[r2SCAN] Ta3Os in No. 123: shear modulus = 114 GPa, Young's modulus = 298 GPa
[r2SCAN+rVV10] BiTe in Fm-3m: formation energy = -0.07 eV/atom [expt.: BiTe (P-3m1): formation enthalpy -34 kJ/mol (298 K, EMF of concentration cells)]